With PBEsol, we obtain for BiFeO$_{6}$PbSr (space group F-43m) (under 6 GPa pressure) (remark: not the ground state) a net magnetization of 0.29 μB/atom.
Calculations on Ag$_{2}$CoCu (space group Pmm2) (under 9 GPa pressure) with PBEsol yield a net magnetization of 0.38 μB/atom.
Calculations on CsF$_{10}$Fe$_{3}$ (space group Pma2) with r²SCAN yield a net magnetization of 0.00 μB/atom.
With PBE+D3(BJ), we obtain for SSeV (space group P-6m2) (+2% (0001) biaxial strain) a net magnetization of 0.27 μB/atom.
Calculations on S$_{4}$V$_{3}$ (space group C2/m) with PBEsol yield a net magnetization of 0.26 μB/atom.
With PBE+U, we obtain for Ba$_{2}$CoO$_{6}$S (space group C2) a net magnetization of 0.30 μB/atom.
Calculations on B$_{2}$FeNi$_{3}$ (space group Fmm2) (ε_[010] = +1%, uniaxial) with LDA (remark: not the ground state) yield a net magnetization of 0.26 μB/atom.
With PBEsol, we obtain for F$_{2}$Fe$_{2}$OS$_{2}$Sr$_{2}$ (space group I4/mmm) (remark: doubtful) a net magnetization of 0.73 μB/atom.
With PBE+D3(BJ), we obtain for PtTe$_{4}$V (space group P2/m) (-3% (100) biaxial strain) a net magnetization of 0.27 μB/atom.
Calculations on Bi2AlFeO6 (space group R3) (uniaxially strained by +3% along [0001]) with PBEsol (remark: not the ground state) yield a net magnetization of 0.50 μB/atom.
Calculations on BaLaO$_{6}$RuSr (space group R3) with HSE06@PBE yield a net magnetization of 0.30 μB/atom.
With PBE, we obtain for CdMn$_{2}$Ni (space group P4/mmm) (using the Mn$_{2}$NiAg cell parameters) a net magnetization of 2.00 μB/atom.
Calculations on Mn2Fe2N (space group Cmmm) (-2.25% uniaxial strain along [001]) with PBEsol (remark: doubtful) yield a net magnetization of 1.51 μB/atom.
With vdW-DF-cx, we obtain for KLaO$_{6}$RuSn (space group F-43m) a net magnetization of 0.20 μB/atom.
With vdW-DF-cx, we obtain for MoVS4 (space group P-6m2) (at 1.5 GPa) a net magnetization of 0.12 μB/atom.
Calculations on F$_{3}$FeLi (space group Cmc2$_{1}$) (+2.4% (001) biaxial strain, out-of-plane dimension fixed) with LDA yield a net magnetization of 0.00 μB/atom.
Calculations on FeCoPdNi (space group Pmmm) (on the lattice of FePtPdNi) with PBE yield a net magnetization of 1.44 μB/atom. As measured, unstrained FeCoPdNi (alloy, Fm-3m) has a saturation moment per atom of 1.453 μB (50 K, isothermal magnetization).
Calculations on a nanosheet of S$_{8}$VWZr$_{2}$ with PBEsol (remark: not the ground state; doubtful) yield a net magnetization of 0.12 μB/atom.
Calculations on Sc2Fe3In9 (space group Ama2) with PBE yield a net magnetization of 0.00 μB/atom.
With PBEsol, we obtain for CCr$_{3}$N$_{4}$Ta$_{2}$ (space group Amm2) (using the Ta$_{2}$Nb$_{3}$CN$_{4}$ cell parameters) a net magnetization of 0.17 μB/atom.
Calculations on Fe2SnBiO6 (space group R3) with PBE+U yield a net magnetization of 0.10 μB/atom.
Calculations on MoSe$_{8}$V$_{3}$ (space group C2/m) with PBEsol yield a net magnetization of 0.28 μB/atom.
With LDA (VWN), we obtain for NiPd (space group R-3m) a net magnetization of 0.50 μB/atom.
With r²SCAN, we obtain for Fe$_{2}$MnPt (space group P-6m2) a net magnetization of 2.49 μB/atom.